{"compound": "ordered Ga0.25Al0.75N", "space_group": "P3m1, #156", "system": "under uniaxial strain of +1.6% in the [0001] direction", "lab value": "Ga0.25Al0.75N (alloy, wurtzite, P63mc): band gap = 5.25 eV (film, 300 K, deep-UV photoluminescence)", "method": "GW (G0W0 from PBE)", "computed VBM–CBM gap [eV]": 4.64}
{"compound": "In2AlP3 (indium aluminum phosphide)", "space_group": "I-4m2, #119", "system": "constrained to the In2AlAs3 lattice", "method": "PET-OMat-S (machine-learned potential)", "remark": "without LO-TO splitting", "maximum zone-center phonon frequency (no LO-TO splitting) [1/cm]": 354}
{"compound": "intermetallic SnBi", "space_group": "Fm-3m, #225", "method": "DFT-r2SCAN", "remark": "doubtful", "average vF [10⁵ m/s]": 13.62}
{"compound": "TaMoSe4 (tantalum molybdenum selenide)", "space_group": "P-6m2, #187", "system": "-0.75% (0001) biaxial strain", "method": "vdW-DF-cx", "density of states within about 0.2 eV of the Fermi energy [states/eV per atom]": 0.437}
{"compound": "MgNiFe4O8 (magnesium nickel iron oxide)", "space_group": "R3m, #160", "system": "applied [11-20]–[0001] shear of +2.25%", "method": "PET-OMat-S (machine-learned potential)", "elastic strain energy [meV per atom]": 0.942, "τ_shear [GPa]": 1.245}
{"compound": "cubic CaF2", "system": "+1% (001) biaxial strain", "method": "PW91", "electron effective mass m* [m₀]": 0.55}
{"compound": "MgZnO2", "space_group": "R-3m", "system": "-3% uniaxial strain along [0001]", "method": "DFT-PBEsol", "lowest Γ-point phonon frequency excluding acoustic modes (imaginary reported as negative) [1/cm]": 179.8, "mean electronic dielectric constant ε∞": 4.011}
{"compound": "intermetallic Ti3Mn3Sn2", "space_group": "P-6m2, #187", "system": "+1% strain along [0001], no Poisson relaxation", "method": "DFT-PBE", "remark": "doubtful", "average nearest-neighbor distance ⟨dNN⟩ [angstrom]": 2.792, "shortest Ti–neighbor distance in the first coordination shell [angstrom]": 2.753, "largest Ti–ligand distance in the first coordination shell [angstrom]": 3.067}